Within PET-OMat-S (machine-learned potential), Ba1 Na1 Sb1 [F-43m] is found to have an average lattice thermal conductivity at 300 K of 1.190 W m⁻¹ K⁻¹ and an average lattice thermal conductivity of the isotopically pure crystal at 300 K of 1.192 W m⁻¹ K⁻¹.

Al1 Ga1 Mg1 S2 Se1 Te1 [P1] was studied in GGA-PBEsol (remark: without LO-TO splitting), where its highest-frequency Γ mode without LO–TO splitting equals 428 cm⁻¹.

Within HSE, ordered Ta0.5Nb0.5C [R3m] is found to have a density of states within about 0.2 eV of the Fermi energy of 0.049 states/eV per atom.

Bi6 Ca3 Hf1 Zr2 [C2/m] was studied in r²SCAN, where its density equals 8.020 g/cc, its average distance from each atom to its closest neighbor equals 3.053 Å, its unit-cell parameter a equals 7.462 Å, its lattice parameter b equals 12.93 Å, its lattice parameter c equals 7.849 Å and its cell angle beta (conventional cell) equals 108.5 °.

Hf8CN [Fm-3m] was studied in OFR2, where its density of states within about 0.2 eV of the Fermi energy equals 1.069 states/eV per atom.

Y2CuZnP2O2 [P-4m2] was studied in HSE, where its bulk modulus equals 89 GPa.

Within PET-MAD-S 1.6 (machine-learned potential), Ca1 Li2 Sb2 Sr1 [P-3m1] is found to have a ΔEf of -1.12 eV atom⁻¹.

Within MACE-MPA-0 (machine-learned potential), silica (SiO2) [P21/c] (-0.75% biaxial strain in the (100) plane) is found to have a cell volume per atom of 15.3 Å^3/atom. When unstrained SiO2 (P3221) is measured, the volume is 12.58 Å³/atom (298 K, diffraction).

Within MS2, TaRhSn [F-43m] is found to have a cell volume per atom of 19.2 Å^3/atom.

Within PBEsol+D3(BJ), Bi2 O6 S1 [Ccce] (remark: doubtful: it includes the strain energy of another functional's geometry) is found to have a ΔEf of -1.48 eV atom⁻¹.

Within WC, Li2O [P42/mnm] (started as P42/mnm) is found to have a theoretical minimum direct energy gap of 3.511 eV.

Within MACE-MPA-0 (machine-learned potential), Nb4Rh4SbP3 [P-43m] is found to have a ΔEf of -0.34 eV atom⁻¹.

As4 Hf3 Sc1 Ti4 [I4mm] was studied in r²SCAN, where its density of states within about 0.4 eV of the Fermi energy equals 0.522 states/eV per atom.

Within GGA-PBEsol, In4 P4 Pb1 Se1 [R3m] (remark: doubtful) is found to have a hole effective mass (harmonic mean over directions) of 0.253 m₀.

Ag1 Co1 Ga1 S1 Se2 [P1] was studied in PET-OMat-S (machine-learned potential) (remark: not the ground state), where its ΔEf equals -0.32 eV atom⁻¹.

Hg1 K2 Se4 Sn1 [I-42m] (at 2 GPa) was studied in GGA-PBEsol, where its cell volume per atom equals 25.8 Å^3/atom. When Hg1 K2 Se4 Sn1 (I-42m) at ambient pressure is measured, the volume is 28.27 Å³/atom (diffraction).